Simulation summary

rVV10 run on CFN (Pmmn), at 1.5 GPa finished: V/N = 14.2 Å3/atom
r²SCAN run on Mn₂O₃ (manganese oxide) (R-3), -2% isotropic strain within the (0001) plane finished: V/N = 9.7 Å3/atom; vs measured: unstrained Mn2O3 (R-3): volume = 9.87 Å³/atom (diffraction)
r²SCAN run on Cr-Ru-Rh compound Cr₂Ru₅Rh₅ (P4mm), P4mm ordering, 62% unlike pairs finished: V/N = 13.3 Å3/atom
MACE-MPA-0 (machine-learned potential) run on V3Cr2C2N3 (R3m) finished: V/N = 8.6 Å3/atom
EAM (force field) run on Pd2Al3 (P63/mmc), at 6 GPa (remark: doubtful: it relaxed to a cell whose proportions differ from the given one's by over 8%) finished: V/N = 17.3 Å3/atom
r²SCAN run on Zn₂SnSiAs₄ (Ama2) finished: V/N = 23.5 Å3/atom
GGA-PBEsol run on Mg₂Sc₆N (magnesium scandium nitride) (Fm-3m) finished: V/N = 20.6 Å3/atom
PET-OMAD-S (machine-learned potential) run on BaLa₂MgS₅ (barium lanthanum magnesium sulfide) (I4/mcm), under uniaxial strain of +2% in the [110] direction finished: V/N = 24.3 Å3/atom
GGA-PBEsol run on V-Ta-Mo-Ir compound VTaMoIr (F-43m) finished: V/N = 14.9 Å3/atom
DFT-LDA run on SbH4Br (P4/nmm) finished: V/N = 13.6 Å3/atom
r²SCAN run on Sn₃Ge₃Se₅Te (P4mm), -0.8% isotropic strain within the (001) plane finished: V/N = 25.8 Å3/atom
HSE run on V₂GaC MAX phase, +1% isotropic strain within the (0001) plane finished: V/N = 11.7 Å3/atom